MACE-MPA-0 (machine-learned potential) run on Sr2TiSnO6 (I4/m), neutral Ti-on-Sr antisite, 30-atom cell, from the pure elements finished: E_form = 2.09 eV
DFT-PBE run on L10 CuNi (110), 14.2 Å thick layer finished: average nearest-neighbour interatomic distance = 2.487 angstrom, geometric slab thickness excluding atomic radii = 12.43 angstrom, minimum nearest-neighbour distance = 2.444 angstrom
DFT-r2SCAN run on N2NbTi (I4_1/amd), point defect Ta_{Nb}, 25% Ta doping finished: density of states within about 0.4 eV of the Fermi energy = 0.454 states/eV per atom
HSE06@PBE run on ordered Ge0.5Si0.5O2 (010) (Cmmm), 6.1 Å thick layer finished: calculated smallest valence-to-conduction band gap at the same k-point = 4.402 eV
HSE06+D3(BJ) run on ordered Mg0.5Zn0.5O (10-10) (R-3m), 5.2 Å thick layer finished: calculated smallest valence-to-conduction band gap at the same k-point = 1.832 eV; vs experimental value: Mg0.5Zn0.5O (alloy, P63mc): band gap = 4.5 eV (film)
DFT-PBE run on GeSi2O6 (C2), neutral Li interstitial, 36-atom cell finished: net spin magnetization integrated over the cell = 0.929 Bohr magnetons, largest single-site spin moment (m_max) = 0.263 Bohr magnetons
DFT (LDA) run on MnP-type palladium monosilicide (001), 12.2 Å thick layer finished: E_vac − E_F = 4.70 eV
DFT-r2SCAN run on LiBiO3 (lithium bismuthate) (R-3c) finished: ΔE_f = -1.34 eV atom⁻¹
TPSS run on zinc-blende mercuric selenide (110) (F-43m), 8.9 Å thick layer finished: IP = 5.39 eV; vs experimental value: HgSe (F-43m): ionisation energy = 5.8 eV (photoelectric threshold)
EAM (force field) run on PdAl2 (Fm-3m), (111) surface, 10.3 Å film finished: surface formation energy = 0.91 J/m²
DFT-PBEsol run on ordered LiTa0.5Nb0.5O3 (11-20) (R-3), 10.4 Å thick layer (remark: doubtful: it includes the strain energy of another functional's geometry) finished: surface formation energy = 1.13 J/m²
DFT-r2SCAN run on ordered Hg0.2Mg0.8Te (100) (I-4), 20.4 Å thick layer finished: electron affinity = 3.91 eV